Within r2SCAN0, Br1 Cl14 P3 (space group I4/m) is found to have a calculated band gap E_g of 3.74 eV.

Be1 Ga2 Te4 (space group I-4) (+2% biaxial strain in the (001) plane) was studied in RS-DDH, where its calculated band gap E_g equals 1.55 eV.

InGa5P6 (space group Pmm2) (+1.5% shear strain between [100] and [010]) was studied in PBEsol, where its calculated band gap E_g equals 1.32 eV.

Within r2SCAN, Al1 Ga1 N4 Sb2 (space group I-4) is found to have a calculated band gap E_g of 0.00 eV.

Within HSE12, Ag1 Na1 O2 (space group Pmmm) is found to have a calculated band gap E_g of 2.37 eV.

Measurements on AlAs (F-43m) find a band gap of 2.16 eV (approximate). NiAs-type AlAs was studied in HSE06, where its calculated band gap E_g equals 0.00 eV.

Experimentally, MgBi2O6 (P42/mnm) has an optical gap of 1.8 eV (at an unstated temperature, on a degenerate n-type polycrystal). trirutile-type MgBi2O6 was studied in HSE12, where its calculated band gap E_g equals 1.42 eV.

Cd1 F4 Pb1 (space group P4/mmm) (at 20 GPa) was studied in r2SCAN, where its calculated band gap E_g equals 3.71 eV.

Within r2SCAN+SOC, Al1 Ta1 W6 (space group R-3m) is found to have a calculated band gap E_g of 0.00 eV.

scheelite-type SmAsO4 (-0.8% biaxial strain in the (001) plane) was studied in r2SCAN, where its calculated band gap E_g equals 1.12 eV.

Within LDA, C26H16O2 (space group P2_1/c) (at 1 GPa) is found to have a calculated band gap E_g of 1.82 eV.

Cu1 Ge1 La1 (space group P-6m2) (+1.5% biaxial strain in the (0001) plane, other dimensions held) was studied in HSE06, where its calculated band gap E_g equals 0.00 eV.

Mg3 Te5 Zn2 (space group Cm) (on the lattice of Cd3Zn2Te5) was studied in vdW-DF2, where its calculated band gap E_g equals 1.85 eV.

Within DD-RSH-CAM, Cd1 Li2 S1 Te1 (space group P3m1) (+3% biaxial strain in the (0001) plane) is found to have a calculated band gap E_g of 2.72 eV.

Measurements on unstrained N1 Ta2 (phase not stated) find a band gap of 0 eV (metallic, no gap). Within HSE12, N1 Ta2 (space group P-31m) (+2.4% uniaxial strain along [1-100]) is found to have a calculated band gap E_g of 0.00 eV.

Within HSE06, As2 Ga3 In1 N2 (space group Cmm2) is found to have a calculated band gap E_g of 0.00 eV.

Within PBEsol, O12 Pb4 Ti1 Zr3 (space group P4/mmm) (at 2 GPa) is found to have a calculated band gap E_g of 1.70 eV.

Ag3 As1 S4 (space group Pmn2_1) (+2.25% shear strain between [100] and [010]) was studied in r2SCAN50, where its calculated band gap E_g equals 4.36 eV.

Cr1 O1 (space group P4_2/mmc) (-2.4% biaxial strain in the (001) plane) was studied in WC, where its calculated band gap E_g equals 0.53 eV.

As measured, Te (trigonal, P3121) has a band gap of 0.32 eV (quoted from earlier literature). Te (space group R-3) was studied in sX-LDA, where its calculated band gap E_g equals 1.15 eV.

Within OFR2, Li1 Ni4 Sc1 (space group F-43m) (on the lattice of ScNi4Cu) is found to have a calculated band gap E_g of 0.00 eV.

Within HSEsol, a sheet of SnInBiTe4 is found to have a calculated band gap E_g of 0.53 eV.

Within HSE06, Cd2GeSe4 (space group Aem2) is found to have a calculated band gap E_g of 0.55 eV.

Within HSEsol, Al1 Mg2 O6 Ta1 (space group R3) (on the lattice of Mg2ScTaO6) is found to have a calculated band gap E_g of 5.71 eV.